DFT results

r2SCAN meta-GGA predicts that cubic TaRuCoGa (F4̄3m) (-2% (111) biaxial strain) has a theoretical bandgap of 0.0 eV.
DFT-LDA predicts that tetragonal Ba₄SbTe₂I (I4/mmm) has a theoretical bandgap of 0.3 eV.
optPBE-vdW gives hexagonal LaCuGe (P6̄m2) a theoretical bandgap of 0.0 eV.
DFT (PBEsol) gives tetragonal Ag₃AlS₄ (I4̄2m) (lattice fixed to that of Cu₃AlS₄) a theoretical bandgap of 0.0 eV.
WC gives orthorhombic MgLu₃Rh₃Cu₂ (Amm2) (+1.6% (001) biaxial strain) a theoretical bandgap of 0.0 eV.
HSE06 hybrid DFT predicts that 87R-carborundum (+1.6% (0001) biaxial strain) has a theoretical bandgap of 2.8 eV. As measured, unstrained SiC (4H polytype, P63mc) has a band gap of 3.26 eV.
vdW-DF-cx gives tetragonal NpIr₂Si₂ (P4/nmm) (remark: not the ground state) a theoretical bandgap of 0.0 eV.
DFT (PBEsol) gives hexagonal Zn₄InAlO₇ (P6₃/mmc) (-0.8% [11̄00] uniaxial strain) a theoretical bandgap of 1.2 eV.
GAM gives AgInOS (P21/c) (remark: doubtful: this method may have relaxed the cell to another structure than the given one) a theoretical bandgap of 0.3 eV.
DFT (PBEsol) predicts that monoclinic TaHf₅O₁₂ (C2/m) (lattice fixed to that of TaTi₅O₁₂) has a theoretical bandgap of 0.0 eV.
PBEsol+DMFT gives tetragonal Ba₂VO₄ (I4/mmm) a theoretical bandgap of 0.0 eV.
r²SCAN+rVV10 predicts that tetragonal Sr₅Mn₅O₁₃ (P4/m) (remark: not the ground state) has a theoretical bandgap of 0.0 eV.
HSE06 hybrid DFT gives tetragonal Li₂TlAsS₄ (I4̄2m) (+1.5% (100) biaxial strain) a theoretical bandgap of 2.4 eV.
MS-PBEl predicts that SrAuIn (Pnma) (+2.25% biaxial strain in the (001) plane, other dimensions held) has a theoretical bandgap of 0.0 eV.
r2SCAN meta-GGA predicts that Sr2Sc2O5 (P4/mmm) (-1% uniaxial strain along [100]) has a theoretical bandgap of 2.4 eV.
HSE06 hybrid DFT predicts that GeCO4 (I-4) has a theoretical bandgap of 6.9 eV.
HLE17 gives monoclinic TaV₂Rh₃Ni₆ (C2/m) a theoretical bandgap of 0.0 eV.
HSE06 hybrid DFT gives tetragonal Al₅As₄Sb (I4̄) a theoretical bandgap of 2.0 eV.
DFT (PBEsol) predicts that ScInSe3 (P2/m) has a theoretical bandgap of 0.0 eV.
GAM gives tetragonal lead zinc tungstate (I4/m) a theoretical bandgap of 2.5 eV.
r2SCAN meta-GGA gives In4SnC2S (P-6m2) a theoretical bandgap of 0.0 eV.
HSE06+D3 gives monoclinic ruthenium tetraoxide (C2/c) (1.5 GPa) a theoretical bandgap of 3.7 eV.
DFT (PBEsol) predicts that monoclinic ScTaCoSi₂ (C2/m) (+1% (010) biaxial strain) has a theoretical bandgap of 0.0 eV.
DFT-LDA gives rhombohedral magnesium aluminium oxide (R3m) (-1.2% [112̄0] uniaxial strain) a theoretical bandgap of 4.7 eV.